| Formula | Symmetry | System | expt. | Functional | Remark | Result |
|---|---|---|---|---|---|---|
| InAl₂As₂Sb(100) slab | Imm2, orthorhombic | 6.3 Å film | - | DFT-PBEsol | - | electron affinity 4.86 eV |
| AlTaO₄(110) slab | C2/m, monoclinic | 10.9 Å film | - | DFT-PBE | - | electron affinity 3.21 eV |
| chalcopyrite CuInSe2 | I-42d | - | volume = 24.26 Å³/atom (diffraction) | DFT-PBE | - | volume 25.5 Å³/atom |
| ScNbRu₂Si₂ | Pmn2₁, orthorhombic | - | - | RPBE | doubtful: it includes the strain energy of another functional's geometry | formation energy -0.74 eV/atom |
| LaY(112̄0) slab | R3m, rhombohedral | 7.4 Å film | - | DFT-PBE | - | mean distance to the nearest neighbour 3.501 Å; distance between the film's outermost nuclei 5.676 Å; shortest distance between two atoms 3.414 Å |
| Mg2ZnCd3O6 | Cm | - | - | DFT-PBE | - | electron effective mass 0.15 m_e |
| ordered Hf₀.₈₇₅Zr₀.₁₂₅Si | C2, monoclinic | - | - | DFT-PBE | - | density 9.463 g/cm³; mean distance to the nearest neighbour 2.572 Å; lattice constant a 8.357 Å; lattice constant b 9.855 Å; lattice constant c 7.453 Å; β of the conventional cell 116.5 ° |
| ordered PbS₀.₈Se₀.₂(112̄0) slab | R3̄m, rhombohedral | 4.2 Å film | - | DFT-PBEsol | - | mean distance to the nearest neighbour 2.705 Å; distance between the film's outermost nuclei 2.051 Å; shortest distance between two atoms 2.689 Å |
| Zr₂Ag | I4/mmm, tetragonal | - | - | PW91 | - | density of states within about 0.2 eV of the Fermi level 0.635 states/eV per atom; mean Fermi velocity 4.140 10⁵ m/s |
| B1 GeC(001) slab | - | 8.7 Å film | - | revPBE | doubtful | density of states within about 0.2 eV of the Fermi level 0.422 states/eV per atom |
| Ba₂ZrSnO₆ | P4/mmm, tetragonal | In_Sn, 1 in 4 | - | vdW-DF-cx | doubtful | net spin moment of the cell 0.020 μB; largest spin moment on one atom 0.001 μB |
| InGaN2 | R3m | neutral Ga vacancy, 28-atom cell | - | DFT-PBEsol | - | mean outward shift of the defect site's first shell of neighbours 0.327 Å; largest shift of a host atom 0.385 Å |
| ordered In₀.₄Ga₀.₆As(100) slab | C2, monoclinic | 18.5 Å film | In0.4Ga0.6As (alloy, F-43m): band gap = 0.9 eV (polycrystal, direct, n-type, extrapolated to 0 K, optical absorption) | PBE0@PBE | - | calculated smallest direct gap 2.012 eV |
| Ga₄AlP₄N | Cm, monoclinic | - | - | DFT-r2SCAN | doubtful: it includes the strain energy of another functional's geometry | formation energy -0.48 eV/atom |
| GeSiN₂O | - | (100) film, about 10 Å thick (on the ordered crystal's own axes), with P for the outermost N | - | DFT-PBEsol | - | ionization potential 5.72 eV |
| InGaCdO₄ | R3m, rhombohedral | V_O⁰ (next to 1 Cd and 3 In), 28-atom cell | - | DFT-PBEsol | - | mean outward shift of the defect site's first shell of neighbours -0.090 Å; largest shift of a host atom 0.410 Å |
| Sn₂GeS₂Se₄ | Cm, monoclinic | sheet, 1 layer | - | PBE+D3(BJ) | - | hole mass (harmonic mean over directions) 0.378 m_e |
| Cu₅Au₄Zn₃ | P321, trigonal | - | - | PET-OMAD-S (machine-learned potential) | - | formation energy -0.06 eV/atom |
| Pt2Mo-type VNi2 | Immm | (001) surface, 18.8 Å film | - | DFT-PBEsol | - | work function 5.00 eV |
| MnP-type PtSi(010) slab | - | 3.6 Å film | PtSi (Pnma): work function = 5.4 eV (300 K) | optB88-vdW | - | work function 5.24 eV |
| Ba₃TaTi₂O₉ | P3̄m1, trigonal | V_O⁰ (next to 1 Ta and 1 Ti), 30-atom cell, from the pure elements | - | DFT-PBE | - | formation energy 6.06 eV |
| ordered Ta₀.₅Nb₀.₅C | P3, trigonal | V_Ta⁰ (site 1 of 3), 36-atom cell | - | DFT-PBEsol | - | density of states within about 0.4 eV of the Fermi level 0.340 states/eV per atom |
| ordered Hf₀.₅Ti₀.₅S₂ | P3m1, trigonal | Ti-site vanadium, 1 in 4 | - | r²SCAN+D3(BJ) | - | net spin moment of the cell 1 μB; largest spin moment on one atom 1.173 μB |
| ordered AlP₀.₂₅As₀.₇₅ | Cm, monoclinic | - | - | DFT (LDA) | - | calculated band gap 1.58 eV |
| S | Pm-3m | (001) surface, 5.1 Å film | - | DFT-PBE | - | density of states within about 0.2 eV of the Fermi level 0.757 states/eV per atom |
| PtTe | R3̄m, rhombohedral | Sb_Te, 12.5% Sb | - | PBE+D3(BJ) | - | density of states within about 0.4 eV of the Fermi level 0.457 states/eV per atom |
| Fe2TeSe | R-3m | (11-20) surface, 3.6 Å film | - | DFT-PBEsol | doubtful | density of states within about 0.2 eV of the Fermi level 0.929 states/eV per atom |
| Cu₆In₃Sc₂GaO₁₂ | P3̄1m, trigonal | - | - | DFT-PBEsol | - | electron effective mass 0.50 m_e |
| ordered Sn₀.₂₅Ge₀.₇₅(112̄0) slab | P3m1, trigonal | 8.3 Å film, hydrogen-capped | - | DFT-PBEsol | - | distance between the film's outermost nuclei other than H 6.417 Å; shortest distance between two atoms other than H 2.453 Å |
| ordered AlP₀.₇₅As₀.₂₅(010) slab | Cm, monoclinic | 5.9 Å film | - | DFT-r2SCAN | - | mean distance to the nearest neighbour 2.346 Å; distance between the film's outermost nuclei 4.437 Å; shortest distance between two atoms 2.308 Å |
| PtPdGeSi | Pmn21 | (100) surface, 3.6 Å film | - | DFT-r2SCAN | doubtful: it includes the strain energy of another functional's geometry | surface energy 1.05 J/m2 |
| chalcopyrite CdSiAs₂(110) slab | I4̄2d, tetragonal | 8.5 Å film | - | DFT-r2SCAN | doubtful: it includes the strain energy of another functional's geometry | surface energy 0.63 J/m2 |